Calculated properties

When Ba2PbF6 in Immm (+0.8% equibiaxial strain in (010)) is calculated with MS-B86bl, the calculated E_gap is 5.26 eV.
We ran hybrid DFT (HSE06) on LaPdGaZn in R3m and found that its calculated E_gap is 0.00 eV.
When CdSnSSe in R-3m is calculated with HSE03, the calculated E_gap is 0.49 eV.
When Ca2O2Cl3 in C2/m (uniaxial strain ε = -3% along [100]) is calculated with hybrid DFT (HSE06), the calculated E_gap is 0.00 eV.
When Y6Pd2LiAg3 in I4mm is calculated with SCAN, the calculated E_gap is 0.00 eV.
We ran HISS on In5GaAs2P4 in C2 and found that its calculated E_gap is 1.65 eV.
When KIrSe2 in R3m is calculated with revPBE0, the calculated E_gap is 2.69 eV.
We ran DFT-PBEsol on scheelite-type calcium molybdate (uniaxial strain ε = +1% along [001]) and found that its calculated E_gap is 3.38 eV. Experiment gives unstrained CaMoO4 (I41/a) a band gap of 4.76 eV (single crystal, optical absorption edge).
We ran HISS on YCu6Sb in P4/mmm and found that its calculated E_gap is 0.00 eV.
When SnGe3S8 in P-4 (in the SnGe3Se8 lattice) is calculated with hybrid DFT (HSE06), the calculated E_gap is 3.35 eV.
When NbTi2CN2 in Amm2 is calculated with hybrid DFT (HSE06), the calculated E_gap is 0.00 eV.
We ran DFT (LDA) on half-Heusler ZrRhSb (+1.5% equibiaxial strain in (110)) and found that its calculated E_gap is 1.03 eV.
We ran hybrid DFT (HSE06) on BaZn2Pb3S6 in C2/m and found that its calculated E_gap is 1.57 eV.
When HfZrSn2Se8 in I-4m2 (on the lattice of HfZrSn2S8) is calculated with hybrid DFT (HSE06), the calculated E_gap is 1.57 eV.
When tetragonal scheelite bismuth vanadate in I4_1/a (uniaxial strain ε = +1% along [001]) is calculated with GW (G0W0@r²SCAN), the calculated E_gap is 3.49 eV.
When CsVTe3 in C222_1 (in the CsVSe3 lattice) is calculated with DFT-PBEsol, the calculated E_gap is 0.00 eV.